DFT results

Calculations on AgGaSiSe4 in I-4 with PET-MAD-S 1.6 (machine-learned potential) yield a lowest Γ-point phonon frequency excluding acoustic modes (imaginary reported as negative) of 48.21 cm-1.
With TM, we obtain for BaSrNb₂O₆ in Fm-3m (pressure: 10 GPa) a mean atomic volume of 12.9 Å^3/atom.
Calculations on Li₁₂Bi₃Sb in Pm-3m with PBEsol+D3(BJ) (remark: doubtful: it includes the strain energy of another functional's geometry) yield a ΔHf of -0.63 eV/atom.
With MACE-MPA-0 (machine-learned potential), we obtain for InSb2O4Br in P4/mmm (remark: without LO-TO splitting) an ω_max(Γ) of 540 cm-1.
Experiment gives unstrained PdSi (Pnma) a volume of 14.51 Å³/atom (diffraction). Calculations on MnP-type PdSi (-2.4% (100) biaxial strain) with PET-OMat-S (machine-learned potential) yield a mean atomic volume of 14.7 Å^3/atom.
As measured, unstrained MnSi (cubic, P213) has a density of 5.85 g/cm³ (theoretical density). Calculations on B20 MnSi (+2.25% (001) biaxial strain) with r2SCAN yield a D_calc of 5.643 g/cm3, an avg. NN distance rNN of 2.341 Å, a min. Si–1NN distance of 2.341 Å, a longest Si–neighbour distance in the first coordination sphere of 2.877 Å and a relative change in the (001) interplanar spacing of -1.191 %.
With HSE06, we obtain for Mg₂BeHgS₄ in R3m a calculated electronic band gap of 2.17 eV.
With HSE06, we obtain for CaInN in P4/nmm (using the SrInN cell parameters) a D(E) averaged from about 0.2 eV below to about 0.2 eV above EF of 0.114 states/eV per atom.